Calculated properties

| Formula | Symmetry | System | lab value | Method | Result |
|---|---|---|---|---|---|
| GeSbTe3 | R3m | - | - | vdW-DF-cx | theoretical density 6.59 g/cc; decomposition energy (negative if stable) 23 meV atom⁻¹; N(EF) 0.57 per eV per atom |
| Ca4(O2)F6 | Cmmm | - | - | HSE | theoretical smallest direct band-gap energy Eg,dir 5.96 eV |
| NaVS2 | C2/m | - | NaVS2 (R3m): volume = 16.98 Å³/atom (diffraction) | r²SCAN | volume 18.1 Å³/atom |
| Mg2BeSi3P6 | I-42d | - | - | r²SCAN | net magnetic moment μ 0.00 μ_B/atom |
| GaAl2C | P63/mmc | - | - | r²SCAN | formation energy per atom -0.05 eV atom⁻¹ |
| MgHgS2 | R-3m | - | - | HSEsol | formation energy per atom -0.86 eV atom⁻¹ |
| NaTaO2 | P63/mmc | - | - | HSE | formation energy per atom -2.29 eV atom⁻¹ |
| RuGaAl | Fdd2 | temperature: 300 | - | Boltzmann equation in r2SCAN | average lattice thermal conductivity at 300 K (r2SCAN) 11.2 W m-1 K-1; lattice thermal conductivity along the least conductive direction at 300 K (BTE, r2SCAN) 9.73 W m-1 K-1; max-to-min anisotropy ratio of the phonon thermal conductivity at 300 K from r²SCAN BTE calculations 1.35; average phonon linewidth-to-frequency ratio at 300 K from the Boltzmann transport equation with r2SCAN 0.85 %; fraction of the phonon thermal conductivity carried by interband tunneling at 300 K (r2SCAN BTE) 1.46 % |
| GaAl3As4 | P-43m | - | Ga0.25Al0.75As (alloy, F-43m): smallest direct gap = 2.42 eV (300 K, Schottky barrier photoresponse) | HSE | theoretical smallest direct band-gap energy Eg,dir 2.08 eV |
| BiInO3 | R3c | - | - | r²SCAN | theoretical density 8.52 g/cc; decomposition energy (negative if stable) 31 meV atom⁻¹; cohesive energy of the solid 4.18 eV atom⁻¹ |
| BeTe | F-43m | - | - | G₀W₀@r2SCAN | theoretical minimum direct gap minus fundamental gap from G0W0, excluding exciton binding 1.82 eV |
| InWO4 | Pnma | element: O | - | r2SCAN, initial state alone | site-averaged O 1s BE (initial-state approximation) 527.78 eV; span of 1s core-level energies over all oxygen sites without final-state effects 0.18 eV |
| K2Mg3Te4 | Cm | - | - | r2SCAN+rVV10 | K0 18 GPa |
| CaGaC3 | P63/mmc | - | - | r²SCAN | modulus of rigidity 83 GPa; E-modulus 201 GPa |
| In2Sb2B3N3Te6 | P3 | - | - | rev-vdW-DF2 | net magnetic moment μ 0.00 μ_B/atom |
| Ga4Si3O12 | I-42d | temperature: 300 | - | r²SCAN | r2SCAN Boltzmann-transport lattice thermal conductivity κl along the best-conducting direction at 300 K 10.70 W m-1 K-1; mean κ_lat at 300 K with no phonon–isotope scattering (r2SCAN phonon BTE) 9.85 W m-1 K-1; r2SCAN BTE 4ph share of heat-carrying phonon scattering at T = 300 K 2.6 %; cutoff MFP giving half of the total lattice thermal conductivity at 300 K by the BTE with the r2SCAN meta-GGA 83.2 nm; κL along a at 300 K (BTE, r2SCAN) 10.70 W m-1 K-1; lattice thermal cond. κ_latt ∥ b (T = 300 K, r2SCAN, Boltzmann eq.) 10.70 W m-1 K-1 |